When TiV₃C₃ in R3m (+1.5% biaxial strain in the (0001) plane) is calculated with r²SCAN, the DOS near E_F (about ±0.2 eV) is 0.679 states/eV per atom, the strain energy per atom is 5.874 meV per atom and the average in-plane stress (tensile positive) is 5.943 GPa. We ran r²SCAN on CaIn2SiO6 in Cc and found that its lattice constant a is 10.78 angstrom, its lattice parameter b is 9.129 angstrom, its c is 5.585 angstrom, its mass per unit volume is 5.002 g cm⁻³, its mean NN distance is 1.897 angstrom and its interaxial angle β in the conventional cell is 108.0 deg. We ran vdW-DF2 on FeV₂S₆ in C2/m (remark: doubtful) and found that its DOS near E_F (about ±0.2 eV) is 0.392 states/eV per atom. We ran r²SCAN on La2PdZnAs2O2 in P-4m2 and found that its mean atomic volume is 19 Å^3/atom. When C11b Cr₂Al is calculated with HSE06, the mean atomic volume is 12 Å^3/atom. When Ca₃EuBi₁₆ in Imm2 is calculated with PBE+U, the largest local spin magnetic moment μ_spin is 6.750 μ_B. When TiCrP in P6̄2m is calculated with HSEsol, the DOS near E_F (about ±0.2 eV) is 0.317 states/eV per atom. When Zn₂CuGaSe₄ in Amm2 is calculated with vdW-DF-C09, the mean atomic volume is 23 Å^3/atom. When ScHf2TaC4 in P2/m is calculated with r²SCAN, the enthalpy of formation is -1.0 eV/atom. When IrCr₂PO₈ in Cmmm is calculated with r²SCAN (remark: doubtful), the mass per unit volume is 6.735 g cm⁻³, the mean NN distance is 1.800 angstrom, the lattice constant a is 6.187 angstrom, the lattice parameter b is 6.247 angstrom, the c is 5.808 angstrom and the ⟨d⟩ from the P site to its 6 NNs is 1.720 angstrom. When CdMg₂Zn₂SeTe₄ in Cm is calculated with PET-OMat-S+D3(BJ) (machine-learned potential), the Voigt–Reuss–Hill shear modulus is 15.31 GPa, the Young's modulus E in the Hill approximation is 41.03 GPa, the ν_VRH is 0.340, the v_L (polycrystal) is 3.601 km/s, the shear sound speed (polycrystalline) is 1.773 km/s and the elastic-constant Debye temperature T_D is 190.6 K. When FeCoPdNi in P2/m is calculated with SevenNet-l3i5 (machine-learned potential), the bulk modulus B is 194 GPa. We ran r2SCAN+rVV10 on PdSnSe3 in C2/m and found that its calculated smallest direct gap is 1.110 eV. When SrCaPt₆Ga₄ in P6/mmm is calculated with r²SCAN, the enthalpy of formation is -1.0 eV/atom. When LiLa₂FeO₆ in R3̄ (-1.5% uniaxial strain along [0001]) is calculated with HSE06 (remark: not the ground state), the lattice constant a is 5.472 angstrom, the c is 12.86 angstrom, the mass per unit volume is 6.524 g cm⁻³, the mean NN distance is 1.973 angstrom, the shortest O nearest-neighbour distance is 1.830 angstrom and the maximum first-shell bond length around oxygen is 2.033 angstrom. When fcc Ar is calculated with LDA, the mean atomic volume is 30 Å^3/atom. We ran PET-MAD-S 1.6 (machine-learned potential) on Ti₄GeC₂Se in P6̄m2 and found that its elastic stiffness c44 is 138.9 GPa, its ν_VRH is 0.190, its v_L (polycrystal) is 6.997 km/s, its shear sound speed (polycrystalline) is 4.330 km/s and its elastic-constant Debye temperature T_D is 598.5 K. When Na₅LiSbAs in R3m is calculated with PBEsol, the enthalpy of formation is -0.4 eV/atom. We ran r2SCAN+D3(BJ) on HfMo₂S₈ in P3̄m1 and found that its reciprocal of the direction-averaged inverse hole effective mass is 0.704 m_e. When NbW₂CoAl₂ in Pmma is calculated with SevenNet-0 (machine-learned potential) (remark: doubtful: it relaxed to a cell whose proportions differ from the given one's by over 8%; without LO-TO splitting), the highest optical phonon frequency at Γ is 366 cm-1. When Zn₂SnGeN₄ in Pmn2₁ (+1.5% biaxial strain in the (010) plane) is calculated with PET-MAD-S 1.6 (machine-learned potential), the mean atomic volume is 13 Å^3/atom. When Sc6RuTe2 in P-62m (-2.25% uniaxial strain along [1-100]) is calculated with PBEsol, the strain energy per atom is 2.294 meV per atom and the σ_uniaxial (tensile > 0) is -1.606 GPa. When SrRu₂Pb₂ in I4/mmm is calculated with TM, the mean atomic volume is 24 Å^3/atom. When Ac₂HfN₂Se₂ in I4/mmm is calculated with r²SCAN (remark: doubtful), the m_e* is 0.40 m_e. We ran r²SCAN on YGa₃ in Pm3̄m (on the lattice of YPt3) and found that its DOS near E_F (about ±0.2 eV) is 0.354 states/eV per atom and its mean carrier speed at the Fermi energy is 8.363 10⁵ m/s. We ran HSE06 on Ge2Sb2Se5 in Cm (+1.5% uniaxial strain along [100]) (remark: doubtful: the cells may differ in a second way, such as a distortion that only some of them made, so their differences needn't come from the stated change) and found that its calculated smallest direct gap is 0.351 eV. We ran SevenNet-l3i5 (machine-learned potential) on CrMn₂Al₅ in I4/mmm (remark: without LO-TO splitting) and found that its highest optical phonon frequency at Γ is 363 cm-1. Measurements on unstrained Cu2HgSnS4 (I-42m) find an optical gap of 0.9 eV (at an unstated temperature). We ran AM05 on Cu₂HgSnS₄ in I4̄2m (-1.5% uniaxial strain along [100]) and found that its calculated bandgap is 0.0 eV. When 4H-SnS₂ in P6₃mc (-1% uniaxial strain along [11-20]) is calculated with HSE06+D3, the ⟨ε_⊥⟩ is 0.260 %. We ran PET-OMat-S (machine-learned potential) on Ba₂HfGeO₆ in P4/mmm (+2% uniaxial strain along [100]) and found that its strain energy per atom is 3.745 meV per atom and its σ_uniaxial (tensile > 0) is 4.262 GPa. When Fe₃PtNi₄ in Pmmm is calculated with PBEsol, the net spin moment is 1.4 μB per atom. When SrSb₂O₄ in R3̄m is calculated with PET-MAD-S 1.6+D3(BJ) (machine-learned potential), the mean atomic volume is 18 Å^3/atom.